DFT results

crystal & symmetry & case & theory & cell volume per atom [Å^3/atom] & lab value \\
\hline
CaZnGa & Imm2 & - & r2SCAN & 20.7 & - \\
PdPtSeBr$_2$ & Imm2 & - & r²SCAN+rVV10 & 24.3 & - \\
GeSb2O6 & P312 & no spin & r²SCAN+rVV10 & 12.2 & - \\
KPb$_2$SbTe$_4$ & C2/m & - & r²SCAN+rVV10 & 34.8 & - \\
Na$_4$O(O$_2$) & P2/m & - & r2SCAN & 14.6 & - \\
Sc$_2$SiH$_2$ & P$\bar{3}$m1 & - & r2SCAN & 13.1 & - \\
RhSn & Pnma & - & r2SCAN & 18.7 & RhSn (P213): volume 16.90 Å³/atom (diffraction) \\
Cs2TeS2 & Imm2 & - & r2SCAN & 37.0 & - \\
ScReGe$_2$ & Pbam & - & r2SCAN & 16.6 & - \\
GdFeCo2B2 & Cmmm & - & r2SCAN & 11.2 & - \\
CsRb$_2$KW$_2$O$_8$ & P$\bar{3}$m1 & - & r2SCAN & 20.9 & - \\
thorium diantimonide (ThSb$_2$) & P4/nmm & - & LDA & 28.1 & volume 28.97 Å³/atom (diffraction) \\
TlIn3Br4 & Pmmn & - & optB86b-vdW & 32.2 & - \\
BaGaPbH & P3m1 & - & r²SCAN+rVV10 & 24.6 & - \\
MgZn2O3 & Cmc21 & - & HSE06 & 11.9 & - \\
lutetium oxyiodide (LuOI) & Cmcm & - & r²SCAN+D4 & 27.1 & LuOI (P4/nmm): volume 22.80 Å³/atom (293 K, diffraction) \\
BaGaH$_5$ & R32 & - & PBE & 12.7 & - \\
Cs2PbGeCl6 & R3 & - & r2SCAN & 33.5 & - \\
Ca2SbCl & R-3m & - & r²SCAN+rVV10 & 29.4 & - \\
MnP-type ruthenium arsenide & - & - & PBEsol & 14.9 & - \\
Ba$_3$NbN$_3$ & P6$_3$/m & - & r²SCAN+rVV10 & 24.2 & - \\
ThAuSi & P$\bar{6}$m2 & - & r²SCAN+rVV10 & 22.1 & volume 21.81 Å³/atom (diffraction) \\
cesium hexachloroantimonate (CsSbCl$_6$) & C2/c & - & r²SCAN+rVV10 & 28.9 & - \\
Li2Pt3Al6 & P-3m1 & - & PBEsol & 14.7 & - \\
Tl$_2$Ag$_2$ThTe$_4$ & C2/m & - & r²SCAN+rVV10 & 30.8 & - \\
Ca$_6$Tl$_5$F$_2$ & I4/mmm & - & PBE & 26.2 & - \\
TlZr3N & Pm-3m & - & r²SCAN+rVV10 & 18.2 & - \\
Y$_2$GeI$_2$ & P$\bar{3}$m1 & - & r²SCAN+rVV10 & 32.6 & - \\
Li3Ge4Cl11 & C2 & - & r²SCAN+D4 & 24.9 & - \\
Nd$_2$UO$_6$ & P$\bar{3}$m1 & - & r2SCAN & 13.9 & - \\
KAgS & Cmcm & - & HSE06 & 27.7 & - \\
potassium orthosilicate (K$_4$SiO$_4$) & P2$_1$/c & - & r2SCAN & 17.5 & volume 17.59 Å³/atom (diffraction) \\